First-principles data

In7AlP4As4 (space group Pm); revTPSS (remark: doubtful: it includes the strain energy of another functional's geometry); formation energy from the elements -0.2 eV per atom
Ta6Nb (10-11) surface (space group R-3), d_slab = 8.2 Å; vdW-DF; average DOS within approximately ±0.2 eV of the Fermi level 1.262 states/eV per atom
TiNi2Cu (100) surface (space group Pmmn), d_slab = 8.3 Å; r2SCAN; γ_surf 2.1 J m⁻²
NiAs-type titanium(II) sulfide; LDA; average DOS within approximately ±0.4 eV of the Fermi level 0.644 states/eV per atom
ordered SnS0.5Se1.5 (space group Cm); rVV10; formation energy from the elements -0.3 eV per atom
WCo2Pt (100) surface (space group I-4m2), d_slab = 9.1 Å; r2SCAN+rVV10; average DOS within approximately ±0.2 eV of the Fermi level 0.783 states/eV per atom; spin polarization near EF -11.71 %; largest local spin magnetic moment μ_spin 1.944 μB
MnFe2Ge (space group I4/mmm); PET-OMat-S (machine-learned potential); bulk modulus B0 237 GPa
germanium diselenide (space group I-42d), neutral Se monovacancy (V_Se), supercell of 30 atoms; r2SCAN; calculated max. energy gap near EF 1.444 eV; calculated gap between the highest occupied and lowest unoccupied levels 1.444 eV; vs experimental value: undoped GeSe2 (amorphous): optical gap 2.1 eV (298 K)
Ga4P3As (space group Pm), S substituting for P (site 5 of 6), 1 in 12; r2SCAN; substitution energy 0.7 eV
Ag3ZnAl6 (space group P-3m1), (10-10) surface, 5.1 Å film; HSE06 (remark: doubtful: it includes the strain energy of another functional's geometry); γ_surf 0.7 J m⁻²
Rb3K2CuAs2 (space group R-3m); HSE06; formation energy from the elements -0.4 eV per atom
Ag2HgGeTeSSe2 (space group P1); r2SCAN (remark: doubtful: it includes the strain energy of another functional's geometry); formation energy referenced to the C2 phases of Ag2HgGeS2Se2 and Ag2HgGeTe2Se2 7.344 meV per atom
AgCuF6 (space group R-3); r2SCAN; volume per atom 12 Å^3/atom
MgPt6Bi (space group P4/mmm), Ag-for-Pt substitution (Ag_Pt) (next to 4 Mg and 8 Pt), 1 out of 24; HSE06 (remark: doubtful: it includes the strain energy of another functional's geometry); substitution energy 0.5 eV
La2PdAs (space group Cmcm); r2SCAN; cell parameter a 4.197 Å; length of lattice vector b 24.27 Å; c lattice constant 4.409 Å; mass density 6.791 g cm⁻³; ⟨dNN⟩ 2.976 Å; minimum interatomic distance 2.884 Å
Ti7Rh (space group Immm), (100) surface, 7.7 Å film; HSE06; average DOS within approximately ±0.2 eV of the Fermi level 0.698 states/eV per atom
Ag5PdAl9 (space group R3); PET-MAD-S 1.6 (machine-learned potential); bulk modulus B0 94 GPa
KCrS2 (space group R3m), Zn substituting for Cr, 1 in 7; r2SCAN; cell parameter a 3.646 Å; c lattice constant 21.48 Å; ⟨dNN⟩ (dopant site, 6-fold coordination) 2.537 Å; volumetric strain based on volume per atom 0.550 %
WCo2Ni (100) surface (space group I4/mmm), d_slab = 3.6 Å; r2SCAN; workfunction 4.9 eV
YSc3In2N6 (space group P3m1), neutral Sc-on-In antisite (site 1 of 2), 48-atom cell, from the pure elements; r2SCAN; formation energy -4.3 eV
Y3Cu3Sb4 (space group I-43d), Bi-for-Sb substitution (Bi_Sb), 1 out of 16; r2SCAN; substitution energy 0.6 eV
Ca2HfIr3 (space group P6_3/mmc), W-for-Hf substitution (W_Hf), W doping level: 16.7%; LDA; average DOS within approximately ±0.4 eV of the Fermi level 0.639 states/eV per atom
cubic perovskite caesium cadmium chloride, neutral Cd monovacancy (V_Cd), supercell of 40 atoms; r2SCANh (remark: doubtful: the k-mesh, or the interpolation on it, may be too coarse); calculated max. energy gap near EF 3.331 eV; total magnetic moment per cell 2 μB; largest local spin magnetic moment μ_spin 0.158 μB; vs experimental value: undoped CsCdCl3 (P63/mmc): optical gap 4.75 eV (optical absorption)
Sc5ZrRh6 (010) surface (space group Cmmm), d_slab = 13.5 Å; r2SCAN+rVV10; calculated band gap Eg 0.0 eV
Li2ThTl2S4 (space group C2/m), Sb-for-S substitution (Sb_S) (next to 1 Li), 1 out of 16; MACE-MPA-0 (machine-learned potential); substitution energy 2.7 eV
HfNb4MoN6 (space group R3), W-for-Hf substitution (W_Hf), 1 out of 4; r2SCAN+SOC (remark: doubtful: it includes the strain energy of another functional's geometry); substitution energy 3.7 eV
IrIn2, (110) thin film, around 9 angstroms thick, outermost indium swapped out for tin; WC (remark: doubtful); average DOS within approximately ±0.2 eV of the Fermi level 0.561 states/eV per atom
TiSiGe (010) surface (space group Fdd2), d_slab = 4.3 Å; r2SCAN; γ_surf 1.6 J m⁻²
In5GaTeSe5 (space group Cm); PET-MAD-S 1.6+D3(BJ) (machine-learned potential); bulk modulus B0 27 GPa
Sc6CuTe2 (space group P-62m); SCAN; average DOS within approximately ±0.4 eV of the Fermi level 1.029 states/eV per atom
Hf6CN5 (space group P2/m), neutral C-on-N antisite (C_N) (site 3 of 3), supercell of 24 atoms; r2SCAN; average outward movement of the atoms coordinating the defect site -0.014 Å; maximum displacement of a host atom from its unrelaxed position 0.018 Å
Zr2Ti3VC6 (space group P4/mmm), Nb substituting for Ti (site 2 of 2), 1 in 12; HSE12s; average DOS within approximately ±0.4 eV of the Fermi level 0.198 states/eV per atom